Ir2ZnAl in P4/mmm | r2SCAN | D(E) averaged from about 0.4 eV below to about 0.4 eV above EF 0.298 states/eV per atom | modulus of rigidity (Hill average) 120.6 GPa | aggregate Young's modulus Y (VRH) 309.8 GPa | elastic constant C11 410.6 GPa | elastic constant C12 135.9 GPa | elastic constant C13 169.8 GPa
Zr3GaSe in Cmcm | r2SCAN | Debye temperature from elastic constants 295.3 K
Nb3Si2 in P4/mbm | vdW-DF-cx | D(E) averaged from about 0.4 eV below to about 0.4 eV above EF 0.602 states/eV per atom
Cd2SSe in Pmm2, Te on the S site (Te_{S}) (site 2 of 2), 1/6 substitution | MACE-MPA-0 (machine-learned potential) | substitutional energy 0.43 eV
Sn3PtS4Se4 in P3m1 | r2SCAN+rVV10 | cell parameter a 3.710 angstrom | length of lattice vector c 23.49 angstrom
HfZrMoRh in F-43m, Ni on the Rh site (Ni_{Rh}), 1/8 substitution | PBEsol | D(E) averaged from about 0.4 eV below to about 0.4 eV above EF 0.792 states/eV per atom
LuVO4 (lutetium orthovanadate) in P2/c, (001) face, 10.1 Å thick | HISS | calculated minimum vertical band gap 4.570 eV; vs experiment: bulk LuVO4 (I41/amd): band gap = 3.8 eV (single crystal)
ZnSiO3 in Pnma | rigid-ion Morse (force field) | atomic volume 8.6 A^3/atom; vs experiment: ZnSiO3 (C2/c): volume = 11.05 Å³/atom (diffraction)
Cu3AsS4 in Pmn21, Fe on the Cu site (Fe_{Cu}) (site 1 of 2), 1/12 substitution | PBEsol (remark: doubtful: the moment doesn't fit the electron count, so bands are partly filled on this k-mesh) | D(E) averaged from about 0.4 eV below to about 0.4 eV above EF 0.336 states/eV per atom | spin polarisation near the Fermi level -4.06 % | net spin magnetisation per cell 2.816 μ_B | highest spin magnetic moment among all atomic sites 2.505 μ_B
Pb7STe6 in P-1, neutral vacant Pb site (Va_{Pb}) (site 1 of 4), 28-atom cell, μi = μi(pure element) | r2SCAN | defect formation enthalpy ΔHf 2.27 eV
Sr2Au4CuSi3 in P-4m2, neutral vacant Au site (Va_{Au}) (site 2 of 3), 30-atom cell, μi = μi(pure element) | r2SCAN | defect formation enthalpy ΔHf 1.18 eV
MnFeSi in P-62m, (10-10) surface, 5.5 Å film | r2SCAN | magnetic moment 1.83 μB/atom
(010) MgPt2Si2 surface in C2/m, 6.8 Å thick | r2SCAN | mean nearest-neighbour distance 2.409 angstrom | distance between the top and bottom atomic planes of the slab 5.889 angstrom | shortest nearest-neighbor distance 2.289 angstrom
Sr2FeNbO6 in Fm-3m, Zn substituting for Fe, 1 in 4 | HSE06 (remark: not the ground state; doubtful: it includes the strain energy of another functional's geometry) | substitutional energy 3.15 eV
Hf3Ti2Se8Te2, Sb on the Se site (Sb_{Se}) (site 1 of 8) in a sheet, 1/16 substitution | PBEsol | substitutional energy 1.99 eV
rock-salt CrN in Fm-3m | TM (remark: not the ground state) | atomic volume 9.0 A^3/atom; vs experiment: volume = 8.92 Å³/atom (diffraction)
trigonal silver fulminate (AgNCO) in R-3, Cu on the Ag site (Cu_{Ag}), 1/6 substitution | r2SCAN+D4 (remark: doubtful: it includes the strain energy of another functional's geometry) | substitutional energy -0.26 eV
Co2P2O7 in P21/c, (010) surface, 4.8 Å film | HSE06 (remark: not the ground state) | ionization energy 7.85 eV
Sc5Ru4Ga in P4/mmm, Cd substituting for Ga, 1 in 4 | r2SCAN+SOC (remark: doubtful: it includes the strain energy of another functional's geometry) | substitutional energy 0.69 eV
Cu2Te2O5Cl2 in P-4, S substituting for Cl, 12.5% S | HSE06 (remark: not the ground state) | calculated maximum gap around the Fermi energy 1.538 eV | calculated energy separation between the highest filled and lowest empty states 1.538 eV | net spin magnetisation per cell 7 μ_B | highest spin magnetic moment among all atomic sites 0.713 μ_B
Ag2GaBO4 in I-4, Cd substituting for Ga, 1 in 5 | DD-r2SCANH | calculated energy separation between the highest filled and lowest empty states 0.000 eV | net spin magnetisation per cell 1 μ_B | highest spin magnetic moment among all atomic sites 0.124 μ_B
BaLaTe2 in R-3m | HSE06 | D(E) averaged from about 0.2 eV below to about 0.2 eV above EF 0.428 states/eV per atom | mean Fermi speed 6.017 10⁵ m/s
famatinite-type Cu3AsSe4, Li on the Cu site (Li_{Cu}) (site 2 of 2), 1/12 substitution | HSE06 | D(E) averaged from about 0.4 eV below to about 0.4 eV above EF 0.038 states/eV per atom
(010) RhAsP surface in P21/c, 11.8 Å thick | HSE06 | ionization energy 5.22 eV